Crystal & Symmetry & Case & Method & Result & experiment \\
\hline
O$_4$TaY & P-4m2 & under 5 GPa pressure & DFT (LDA) & computed lowest direct bandgap 2.735 eV & O4TaY (C2/c) at ambient pressure: band gap 5.0 eV (transmittance) \\
SnGeS2 & - & sheet, +1.5% uniaxial strain in its plane, at right angles to a shortest lattice vector, other dimensions held & rev-vdW-DF2 & electron affinity 4.04 eV & - \\